compound & space group & case & experiment & method & remark & result \\
\hline
N$_2$NbV & P6$_3$/mmc & - & - & vdW-DF2 & - & D(E) averaged from about 0.2 eV below to about 0.2 eV above E$_F$ 0.309 states/eV per atom \\
AlW$_6$ & Fmmm & - & - & LDA & - & D(E) averaged from about 0.2 eV below to about 0.2 eV above E$_F$ 0.505 states/eV per atom \\
Ag$_2$InMg & Fm$\bar{3}$m & with the lattice vectors of LiAg$_2$In & - & rVV10 & - & D(E) averaged from about 0.2 eV below to about 0.2 eV above E$_F$ 0.204 states/eV per atom; Fermi-surface average of v$_F$ 14.36 10⁵ m/s \\
Se$_4$SnTa & P$\bar{3}$m1 & - & - & PBE+D3(BJ) & - & D(E) averaged from about 0.2 eV below to about 0.2 eV above E$_F$ 0.340 states/eV per atom \\
CoPd & Pm-3m & - & CoPd (phase not stated): ordered moment = 2 μB (for Co, neutron diffraction) & RPBE & - & D(E) averaged from about 0.2 eV below to about 0.2 eV above E$_F$ 1.587 states/eV per atom; Fermi-surface average of v$_F$ 2.474 10⁵ m/s; spin polarisation near the Fermi level -88.05 %; largest local magnetic moment (spin contribution) 2.011 Bohr magnetons \\
Heusler MnNi$_2$Sn & - & - & - & PBEsol & - & D(E) averaged from about 0.2 eV below to about 0.2 eV above E$_F$ 0.654 states/eV per atom; Fermi-surface average of v$_F$ 4.462 10⁵ m/s; spin polarisation near the Fermi level -25.80 %; largest local magnetic moment (spin contribution) 3.565 Bohr magnetons \\
rock-salt cerium monoxide & - & -1% equibiaxial strain in (111) & - & PBE+SOC & doubtful & D(E) averaged from about 0.2 eV below to about 0.2 eV above E$_F$ 1.554 states/eV per atom \\
rock-salt lutetium monosulfide & Fm$\bar{3}$m & - & - & PBEsol & - & D(E) averaged from about 0.2 eV below to about 0.2 eV above E$_F$ 0.407 states/eV per atom; Fermi-surface average of v$_F$ 9.477 10⁵ m/s \\
Fe$_3$NV & P4/mmm & -0.5% equibiaxial strain in (110) & - & LDA & - & D(E) averaged from about 0.2 eV below to about 0.2 eV above E$_F$ 1.016 states/eV per atom; spin polarisation near the Fermi level 12.80 %; largest local magnetic moment (spin contribution) 2.163 Bohr magnetons \\
HfSi$_4$Ta$_3$ & Pm & - & - & PBE & - & D(E) averaged from about 0.2 eV below to about 0.2 eV above E$_F$ 0.495 states/eV per atom \\
ordered Hf$_{0.75}$Zr$_{0.25}$N & I4/mmm & +2.4% equibiaxial strain in (110) & - & PBEsol & - & D(E) averaged from about 0.2 eV below to about 0.2 eV above E$_F$ 0.322 states/eV per atom \\
C$_2$Ge$_2$Si$_3$Sn & P3m1 & - & - & r²SCAN+SOC & - & D(E) averaged from about 0.2 eV below to about 0.2 eV above E$_F$ 0.185 states/eV per atom \\
HgPbSSe & P4/mmm & - & - & AM05 & - & D(E) averaged from about 0.2 eV below to about 0.2 eV above E$_F$ 0.298 states/eV per atom; Fermi-surface average of v$_F$ 6.080 10⁵ m/s \\
MgCrPBr & Pmm2 & +4.5% shear strain between [010] and [001] & - & PBEsol & - & D(E) averaged from about 0.2 eV below to about 0.2 eV above E$_F$ 0.405 states/eV per atom; Fermi-surface average of v$_F$ 2.766 10⁵ m/s; spin polarisation near the Fermi level 100 %; largest local magnetic moment (spin contribution) 3.531 Bohr magnetons; E(ε) − E(0) 1.869 meV atom⁻¹; shearing stress (τ) 0.555 GPa \\
AlCo$_2$ & P$\bar{3}$m1 & - & - & r²SCAN+rVV10 & - & D(E) averaged from about 0.2 eV below to about 0.2 eV above E$_F$ 0.506 states/eV per atom; spin polarisation near the Fermi level -33.52 %; largest local magnetic moment (spin contribution) 2.238 Bohr magnetons \\
Co$_3$Cr$_3$Ir$_2$ & P$\bar{6}$m2 & +1.6% biaxial strain parallel to (0001), zero out-of-plane strain & - & PBE & - & D(E) averaged from about 0.2 eV below to about 0.2 eV above E$_F$ 1.079 states/eV per atom \\
PtCu3 & Pm-3m & - & - & LDA & - & D(E) averaged from about 0.2 eV below to about 0.2 eV above E$_F$ 0.411 states/eV per atom \\
SnSb & P6/mmm & at 1.5 GPa & - & PBEsol & - & D(E) averaged from about 0.2 eV below to about 0.2 eV above E$_F$ 0.497 states/eV per atom; Fermi-surface average of v$_F$ 13.81 10⁵ m/s \\
HfSTe & R3m & with the lattice vectors of MoSTe & - & LDA & - & D(E) averaged from about 0.2 eV below to about 0.2 eV above E$_F$ 0.860 states/eV per atom; Fermi-surface average of v$_F$ 3.361 10⁵ m/s \\
GeSiV & Fdd2 & - & - & r2SCAN & - & D(E) averaged from about 0.2 eV below to about 0.2 eV above E$_F$ 0.516 states/eV per atom \\
FeTaS4 & P-6m2 & - & - & LDA & - & D(E) averaged from about 0.2 eV below to about 0.2 eV above E$_F$ 0.670 states/eV per atom; spin polarisation near the Fermi level -14.13 %; largest local magnetic moment (spin contribution) 1.310 Bohr magnetons \\
Al$_2$AsInN$_2$ & Imm2 & - & - & PBE & - & D(E) averaged from about 0.2 eV below to about 0.2 eV above E$_F$ 0.146 states/eV per atom \\
CoCu2In & P4/mmm & - & - & revTPSS & doubtful & D(E) averaged from about 0.2 eV below to about 0.2 eV above E$_F$ 0.484 states/eV per atom \\
AlAsGaN & Pmm2 & - & - & rSCAN & - & D(E) averaged from about 0.2 eV below to about 0.2 eV above E$_F$ 0.088 states/eV per atom \\
FeRuV$_2$ & P4/mmm & - & - & PBE & - & D(E) averaged from about 0.2 eV below to about 0.2 eV above E$_F$ 1.189 states/eV per atom; spin polarisation near the Fermi level 43.49 %; largest local magnetic moment (spin contribution) 1.374 Bohr magnetons \\
Ir$_6$NbW & P$\bar{6}$m2 & +1% [0001] uniaxial strain & - & revPBE & - & D(E) averaged from about 0.2 eV below to about 0.2 eV above E$_F$ 0.461 states/eV per atom \\
ScZrTaV & Pmm2 & - & - & r2SCAN & - & D(E) averaged from about 0.2 eV below to about 0.2 eV above E$_F$ 0.959 states/eV per atom; Fermi-surface average of v$_F$ 3.294 10⁵ m/s \\
Co$_3$Fe$_2$Ni$_3$ & P4mm & - & - & LDA & - & D(E) averaged from about 0.2 eV below to about 0.2 eV above E$_F$ 0.867 states/eV per atom; spin polarisation near the Fermi level -46.60 %; largest local magnetic moment (spin contribution) 2.611 Bohr magnetons \\
AsLiMn & P4/nmm & +2% [110] uniaxial strain & unstrained AsLiMn (tetragonal, antiferromagnetic, P4/nmm): ordered moment = 3.72 μB (for Mn, 1.6 K, neutron powder diffraction) & r2SCAN & - & D(E) averaged from about 0.2 eV below to about 0.2 eV above E$_F$ 0.504 states/eV per atom; spin polarisation near the Fermi level -20.28 %; largest local magnetic moment (spin contribution) 2.440 Bohr magnetons \\
Au3Ag2Sn & C2/m & -1% biaxial strain in the (001) plane & - & r2SCAN & - & D(E) averaged from about 0.2 eV below to about 0.2 eV above E$_F$ 0.221 states/eV per atom; E(ε) − E(0) 2.187 meV atom⁻¹; half-trace of the in-plane stress tensor (compression negative) -2.034 GPa \\
CNSc$_2$ & R$\bar{3}$m & - & - & RPBE & - & D(E) averaged from about 0.2 eV below to about 0.2 eV above E$_F$ 0.512 states/eV per atom; Fermi-surface average of v$_F$ 4.061 10⁵ m/s \\
ordered W$_{0.4}$Mo$_{0.6}$ & R$\bar{3}$m & at 10 GPa & - & PBE & - & D(E) averaged from about 0.2 eV below to about 0.2 eV above E$_F$ 0.763 states/eV per atom \\